First-principles data

crystal & space group & case & theory & remark & result & measured \\
\hline
Al$_{3}$As$_{2}$Sb & Cm & neutral Sb on the Al site (next to 3 As and 1 Sb), supercell size: 30 atoms, reference: pure elements & LAK & doubtful: it includes the strain energy of another functional's geometry & defect formation enthalpy ΔH$_{f}$ 2.5 eV & - \\
δ′-niobium(III) nitride(10$\bar{1}$0) slab & P6$_{3}$/mmc & film thickness 5.1 Å & DFT-PBEsol & - & work function 3.6 eV & NbN (phase not stated): work function = 3.92 eV \\
W$_{2}$Si$_{3}$Ge(010) slab & Amm2 & film thickness 6.9 Å & PET-MAD-S 1.6 (machine-learned potential) & - & surface energy γ 2.0 J/m2 & - \\
Sc$_{2}$InN$_{3}$(010) slab & Immm & film thickness 6.9 Å & r2SCAN+SOC & doubtful: it includes the strain energy of another functional's geometry & surface energy γ 1.2 J/m2 & - \\
NdMn$_{6}$Si$_{3}$Ge$_{3}$ & P3m1 & - & DFT-PBE & - & density of states N(E) averaged over approximately E$_{F}$ ± 0.4 eV 1.082 states/eV per atom; spin polarisation near the Fermi level 49.45 %; max. atomic spin moment m$_{s}$ 2.769 μB; excess enthalpy over a mechanical mixture of P6/mmm NdMn$_{6}$Ge$_{6}$ and P6/mmm NdMn$_{6}$Si$_{6}$ 19.34 meV per atom & - \\
GaAlP2 & R3m & neutral P vacancy (next to 1 Al and 3 Ga), 28-atom cell & rSCAN & - & total spin moment per cell 1 μB; max. atomic spin moment m$_{s}$ 0.089 μB & - \\
NiAg & P-6m2 & (11-20) surface, 8.1 Å film & DFT (r2SCAN) & - & surface energy γ 1.1 J/m2 & - \\
Co2NiSi6 & P-3m1 & neutral Ni-on-Si antisite (next to 1 Co and 3 Ni), 36-atom cell, from the pure elements & SevenNet-l3i5 (machine-learned potential) & - & defect formation enthalpy ΔH$_{f}$ 0.3 eV & - \\
Bi4Sb2Te9 & - & sheet & rev-vdW-DF2 & - & ionization potential (IP) 5.3 eV & - \\
triiron silicide(110) slab & Fm$\bar{3}$m & film thickness 4.0 Å & DFT (LDA) & - & work function 4.6 eV & - \\
Mg$_{2}$Al$_{5}$ & I4/mmm & - & DFT-PBE & - & density of states N(E) averaged over approximately E$_{F}$ ± 0.4 eV 0.360 states/eV per atom & - \\
FeCo4 & C2/m & - & DFT-PBEsol & - & a-axis lattice constant 8.177 Å; lattice constant b 2.473 Å; unit-cell parameter c 6.058 Å; density 9.063 g/cm^3; avg. NN distance r$_{NN}$ 2.442 Å; conventional unit cell angle β 119.3 deg & - \\
WMo3N4 & P-6m2 & - & AM05 & - & density of states N(E) averaged over approximately E$_{F}$ ± 0.4 eV 0.390 states/eV per atom & - \\
Ge$_{2}$PBr & Pmn2$_{1}$ & atomically thin sheet, 2L & HSE06@PBE & - & ionization potential (IP) 5.7 eV & - \\
KNa2Au3Sb2 & R3m & - & DFT-PBE & - & cell volume per atom 29 A^3/atom & - \\
Cd$_{2}$Mg$_{8}$S$_{8}$TeSe & Pm & - & r2SCANh & - & theoretical band gap 2.4 eV & - \\
Pt$_{2}$Pd$_{2}$GeSi$_{3}$ & Pm & Pt-site Au (next to 3 Ge, 4 Pd and 3 Si), Au doping level: 25% & WC & - & density of states N(E) averaged over approximately E$_{F}$ ± 0.4 eV 0.305 states/eV per atom & - \\
Hf$_{2}$ZrMoPb$_{2}$ & C2/m & neutral Pb on the Hf site, supercell size: 36 atoms, reference: pure elements & PET-OMat-S (machine-learned potential) & - & defect formation enthalpy ΔH$_{f}$ 1.4 eV & - \\
NaBiTi2O6 & R3 & Sb substituting for Ti (3-fold site), 1 in 8 & DFT-PBEsol & - & total spin moment per cell 0.926 μB; max. atomic spin moment m$_{s}$ 0.089 μB & - \\
Co$_{4}$Pd$_{3}$ & C2/m & Pd-site Cu (site 2 of 2), Cu doping level: 16.7% & DFT-PBEsol & - & total spin moment per cell 15.46 μB; max. atomic spin moment m$_{s}$ 1.832 μB & - \\
Al$_{2}$Ga$_{2}$P$_{3}$As & Amm2 & - & DFT-PBEsol & - & highest Γ-point phonon frequency of the simulation cell 433.5 cm⁻¹; excess enthalpy over a mechanical mixture of Amm2 Ga$_{4}$P$_{3}$As and Amm2 Al$_{4}$P$_{3}$As 4.195 meV per atom & - \\
Cd$_{2}$HgZnS$_{4}$ & P3m1 & neutral Hg on the Cd site (site 2 of 2), supercell size: 32 atoms, reference: pure elements & SevenNet-l3i5 (machine-learned potential) & - & defect formation enthalpy ΔH$_{f}$ 1.0 eV & - \\
FeCo2NiB4 & Amm2 & neutral N interstitial, 24-atom cell & DFT (r2SCAN) & - & density of states N(E) averaged over approximately E$_{F}$ ± 0.4 eV 0.399 states/eV per atom; spin polarisation near the Fermi level -1.88 %; total spin moment per cell 5.448 μB; max. atomic spin moment m$_{s}$ 1.625 μB & - \\
Ti3NbLi4 & Im-3m & - & DFT-PBEsol & - & density of states N(E) averaged over approximately E$_{F}$ ± 0.4 eV 0.979 states/eV per atom; spin polarisation near the Fermi level -2.94 %; VRH shear modulus G 22.20 GPa; aggregate Young's modulus Y (VRH) 59.98 GPa; highest Γ-point phonon frequency of the simulation cell 459.7 cm⁻¹; max. atomic spin moment m$_{s}$ 0.154 μB & - \\
rock-salt hafnium(III) nitride & Fm$\bar{3}$m & neutral N vacancy, 32-atom simulation cell & DFT-PBEsol & - & average outward breathing displacement of the defect's nearest neighbours 0.001 Å; largest displacement of a host atom 0.022 Å & - \\
Hf$_{2}$ZrSnO$_{8}$ & Fmm2 & - & PBE0@PBE & - & theoretical largest gap near E$_{F}$ 6.250 eV; theoretical energy gap between occupied and unoccupied states 6.250 eV & - \\
PbSiGe2 & P-4m2 & - & revPBE & - & density of states N(E) averaged over approximately E$_{F}$ ± 0.4 eV 0.133 states/eV per atom & - \\
beta-gallium monoselenide & P6$_{3}$/mmc & - & PBE+D3(BJ) & - & theoretical smallest direct gap 0.840 eV & smallest direct gap = 1.97 eV (powder, diffuse reflectance) \\
GeSb2Te4 & R3m & sheet, 2 layers & rVV10 & - & avg. NN distance r$_{NN}$ 3.020 Å; thickness excluding van der Waals radii 25.39 Å; avg. interlayer spacing 14.13 Å & - \\
WHfS$_{2}$Se$_{2}$ & P3m1 & neutral Se vacancy (next to 3 Hf), 24-atom simulation cell & LAK & - & density of states N(E) averaged over approximately E$_{F}$ ± 0.4 eV 0.223 states/eV per atom & - \\
Ti$_{8}$C$_{5}$ & R$\bar{3}$m & C-site B (site 2 of 3), sublattice concentration 1/10 & DFT (r2SCAN) & - & energy of substitution 1.3 eV & - \\
Zr$_{2}$Ir(101) slab & I4/mcm & film thickness 10.6 Å & optB88-vdW & - & theoretical band gap 0.0 eV & bulk Zr2Ir (I4/mcm): band gap = 0 eV (a metal, no gap) \\